Within DFT (PBEsol), a neutral H_i center in tetragonal AgO (P42/mmc) (32 atoms per supercell) is found to have an average DOS within approximately ±0.4 eV of the Fermi level of 0.473 states/eV per atom.

Within DFT (PBEsol), Mn substituting for Ti in HfTiGe2Si2 (F222) (1 in 6) is found to have an average DOS within approximately ±0.4 eV of the Fermi level of 0.349 states/eV per atom, a spin polarization around the Fermi energy of 2.23 %, a cell spin magnetic moment of 1.065 Bohr magnetons and a largest atomic spin magnetic moment of 1.627 Bohr magnetons.

Within DFT (r2SCAN), tetragonal Fe5Co2Ni3 (P4/mmm) is found to have an average DOS within approximately ±0.4 eV of the Fermi level of 0.722 states/eV per atom, a spin polarization around the Fermi energy of -62.06 % and a largest atomic spin magnetic moment of 2.856 Bohr magnetons.

monoclinic NiRh2Te4 (Cm) was studied in LAK, where its average DOS within approximately ±0.4 eV of the Fermi level equals 0.529 states/eV per atom.

Experimentally, MnBi (P63/mmc) has an ordered moment of 3.9 μB (for Mn, at 5 K, by neutron diffraction, on a single crystal). hexagonal MnBi (P63/mmc) was studied in revPBE, where its average DOS within approximately ±0.4 eV of the Fermi level equals 0.482 states/eV per atom, its spin polarization around the Fermi energy equals -5.64 % and its largest atomic spin magnetic moment equals 3.947 Bohr magnetons.

An In_Si center in tetragonal LaNi2SnSi (I4mm) (1/5 substitution) was studied in DFT (PBEsol), where its average DOS within approximately ±0.4 eV of the Fermi level equals 0.682 states/eV per atom.

Within DFT (r2SCAN), a neutral Ni_i center in tau-Ni23B6 (29 atoms per supercell) (remark: doubtful) is found to have an average DOS within approximately ±0.4 eV of the Fermi level of 0.902 states/eV per atom and a spin polarization around the Fermi energy of -37.52 %.

orthorhombic Hf4Zr3Sn (Pmm2) was studied in DFT (PBE), where its average DOS within approximately ±0.4 eV of the Fermi level equals 0.951 states/eV per atom.

Within DFT (PBEsol), orthorhombic VMoWNbO8 (Pmmm) (remark: doubtful) is found to have an average DOS within approximately ±0.4 eV of the Fermi level of 0.542 states/eV per atom.

An Au_Cu center in trigonal NiCuAl3 (P-3m1) (1/6 substitution) was studied in DFT-LDA, where its average DOS within approximately ±0.4 eV of the Fermi level equals 0.207 states/eV per atom.

A neutral V_Sn center in hexagonal Zr5CuSn3 (P63/mcm) (36 atoms per supercell) was studied in DFT (r2SCAN), where its average DOS within approximately ±0.4 eV of the Fermi level equals 0.818 states/eV per atom.

Ag substituting for Ni (9-fold site) in Ni2Al5 (P63/mmc) (1 in 8) was studied in DFT-LDA, where its average DOS within approximately ±0.4 eV of the Fermi level equals 0.330 states/eV per atom.